In the lab, Fe (Fm-3m) shows a volume of 11.58 Å³/atom (diffraction). With r²SCAN, we obtain for Fe [Fm3̄m] (remark: doubtful) a V/N of 9.9 Å3/atom.

Calculations on Pb₂Zn₃STe₄ [R3m] with r2SCAN+rVV10+SOC yield a V/N of 31.9 Å3/atom.

Experimentally, Br (Cmce) has a volume of 32.99 Å³/atom (170 K, diffraction). Calculations on Br [R3̄m] with HSE06+D3 yield a V/N of 40.2 Å3/atom.

With OFR2, we obtain for TaNi₅ [P6̄2m] (uniaxial [0001] strain of -4.5%) a V/N of 11.2 Å3/atom.